Volume: theory against experiment

### Ti5Te4 (I4/m)
| source | value | notes |
|---|---|---|
| PET-OMat-S (machine-learned potential) | 21.81 Å³/atom | calculated |
| MACE-MPA-0 (machine-learned potential) | 21.75 Å³/atom | calculated |
| PBE | 21.55 Å³/atom | calculated |
| LDA | 20.48 Å³/atom | calculated |
| PET-MAD-S 1.6 (machine-learned potential) | 21.83 Å³/atom | calculated |
| r2SCAN | 21.7 Å³/atom | calculated |
| PET-OMAD-S (machine-learned potential) | 20.74 Å³/atom | calculated |
| PBEsol | 20.64 Å³/atom | calculated |
| expt. | 21.65 Å³/atom | diffraction |

### Pb8Y6OF32 (R-3)
| source | value | notes |
|---|---|---|
| r2SCAN | 14.64 Å³/atom | calculated |
| expt. | 14.33 Å³/atom | diffraction |

### LaMgB5O10 (P21/c)
| source | value | notes |
|---|---|---|
| r2SCAN | 9.35 Å³/atom | calculated |
| expt. | 9.40 Å³/atom | diffraction |

### Yb2Ru3Ga10 (P4/mbm)
| source | value | notes |
|---|---|---|
| r2SCAN | 16.47 Å³/atom | calculated |
| expt. | 16.40 Å³/atom | 293 K, diffraction |

### C10H16MgO14 (P2/m)
| source | value | notes |
|---|---|---|
| r2SCAN+rVV10 | 8.76 Å³/atom | calculated |
| expt. | 9.13 Å³/atom | 150 K, diffraction |

### L12 TiZn3 (Pm-3m)
| source | value | notes |
|---|---|---|
| LDA | 13.83 Å³/atom | calculated |
| rev-vdW-DF2 | 14.78 Å³/atom | calculated |
| SevenNet-l3i5 (machine-learned potential) | 15.12 Å³/atom | calculated |
| PBE | 15.07 Å³/atom | calculated |
| PBEsol | 14.32 Å³/atom | calculated |
| RPBE | 15.56 Å³/atom | calculated |
| PET-MAD-S 1.6 (machine-learned potential) | 14.52 Å³/atom | calculated |
| r2SCAN | 14.58 Å³/atom | calculated |
| expt. | 15.20 Å³/atom | diffraction |

### C7H6CuIN4 (C2)
| source | value | notes |
|---|---|---|
| r2SCAN+rVV10 | 11.87 Å³/atom | calculated |
| expt. | 12.37 Å³/atom | 200 K, diffraction |

### hexagonal RbZnF3 (P63/mmc)
| source | value | notes |
|---|---|---|
| r2SCAN | 14.42 Å³/atom | calculated |
| expt. | 14.50 Å³/atom | diffraction |